First-principles data

We ran HSE06 on Rb2NaCdF6 [Fm-3m] and found that its computed band gap is 0.52 eV.
When NaTeF6 [P312, No. 149] is calculated with HSE06, the computed band gap is 1.54 eV.
We ran GW (G₀W₀@r²SCAN) on Cu2ZnSiSeS3 [Cm, No. 8] and found that its computed band gap is 2.34 eV.
When Ba3Sr2As3 [P63/mcm, No. 193] is calculated with HSE06, the computed band gap is 0.76 eV.
We ran GW (G₀W₀@r²SCAN) on AgTeO2(NO3) [Pbcn, No. 60] and found that its computed band gap is 4.47 eV.
When K2CuNbS4 [Fddd, No. 70] (structure from r2SCAN with the rVV10 vdW correction) is calculated with G₀W₀@r²SCAN, the computed band gap is 3.47 eV.
When Tl2NpPuSe4 [P2/m, No. 10] is calculated with r²SCAN+rVV10, the computed band gap is 0.48 eV.
When SrMg2FeH8 [P-3m1, No. 164] is calculated with GW (G₀W₀@r²SCAN), the computed band gap is 3.44 eV.
When Cu2GaAlSe4 [I-42m, No. 121] is calculated with GW (G₀W₀@r²SCAN), the computed band gap is 1.45 eV. Experiment gives CuAl0.5Ga0.5Se2 (alloy) a band gap of 2.21 eV (single crystal, 10 K, from A exciton series, wavelength-modulated reflectivity).
We ran HSE06 on BiMnO3 [C2/c] and found that its computed band gap is 2.14 eV. When it is measured, the band gap is 0.9 eV (monoclinic distorted perovskite, powder, soft X-ray emission and absorption).
When Ca3La4Co2 [C2/m, No. 12] is calculated with r2SCAN, the computed band gap is 0.00 eV.
We ran G₀W₀@HSE06 on CsCuS6 [P-1] (on the r2SCAN+rVV10 structure) and found that its computed band gap is 2.55 eV. As measured, CsCuS6 (P-1) has a band gap of 2.2 eV.
We ran HSE06 on CeClF2 [Cmcm, No. 63] and found that its computed band gap is 4.73 eV.
When NiPdI4 [C2/m, No. 12] is calculated with HSE06, the computed band gap is 0.66 eV.
We ran GW (G₀W₀@r²SCAN) on Ag2In2Te3Se [C2, No. 5] and found that its computed band gap is 1.06 eV.
When KAg2SbS4 [I-42m, No. 121] (structure from r2SCAN with the rVV10 vdW correction) is calculated with G₀W₀@PBE, the computed band gap is 1.36 eV.
When half-Heusler ZrNiSn [F-43m] (on the r2SCAN structure) is calculated with G₀W₀@r²SCAN, plus r²SCAN's shift by spin-orbit coupling, the computed band gap is 0.71 eV. In experiments on ZrNiSn (F-43m), the band gap is 0.5 eV (half-Heusler, single crystal, angle-resolved photoemission spectroscopy).
When Y3GaN [Cmcm, No. 63] is calculated with r2SCAN, the computed band gap is 0.00 eV.
When La6IrBr10 [P-1] is calculated with HSE06, the computed band gap is 0.57 eV.
We ran G₀W₀@r²SCAN on BaCuSeF [P4/nmm, No. 129] (geometry: r2SCAN) and found that its computed band gap is 2.91 eV. In experiments on it, the band gap is 3.0 eV (298 K, bulk sample, undoped).
When Ba4GdPd3O12 [C2/m, No. 12] is calculated with HSE06, the computed band gap is 0.15 eV.
We ran G₀W₀@r²SCAN, plus r²SCAN's shift by spin-orbit coupling on K3Cu3Th2S7 [Cmcm] (on the r2SCAN structure) and found that its computed band gap is 2.66 eV. In the lab, it shows an optical gap of 2.49 eV (at an unstated temperature, by optical spectroscopy).
We ran G₀W₀@r²SCAN, plus r²SCAN's shift by spin-orbit coupling on CsAg5Te3 [P42/mnm] (on the r2SCAN+rVV10 structure) and found that its computed band gap is 0.47 eV.
We ran HSE06 on KCr4O8 [I4/m, No. 87] and found that its computed band gap is 0.82 eV.
We ran HSE06 on CsPdF6 [R-3m, No. 166] and found that its computed band gap is 1.29 eV.
When Mn2FeO4 [C2/c, No. 15] is calculated with HSE06, the computed band gap is 2.14 eV.
When ZnCo2O4 [Fd-3m] (on the r2SCAN+U structure) is calculated with G₀W₀@r²SCAN, the computed band gap is 2.57 eV. In the lab, ZnCo2O4 (Fd-3m) shows a band gap of 1.3 eV (film, x-ray photoemission and absorption with optical spectroscopy).
When Li4SnOsO6 [C2] is calculated with HSE06, the computed band gap is 1.81 eV.
When La2Sc2Si2N [I4/mmm] is calculated with r2SCAN, the computed band gap is 0.00 eV.
When K2NiF4-type Sr2TiO4 (geometry: r2SCAN) is calculated with G₀W₀@r²SCAN, plus r²SCAN's shift by spin-orbit coupling, the computed band gap is 3.79 eV. In the lab, Sr2TiO4 (I4/mmm) shows a band gap of 3.52 eV (powder, 295 K, diffuse reflectance).
We ran HSE06 on Cs2NaMnBr6 [P-3m1] and found that its computed band gap is 0.26 eV.
When Sr8N4F3 [C2/m, No. 12] is calculated with HSE06, the computed band gap is 1.01 eV.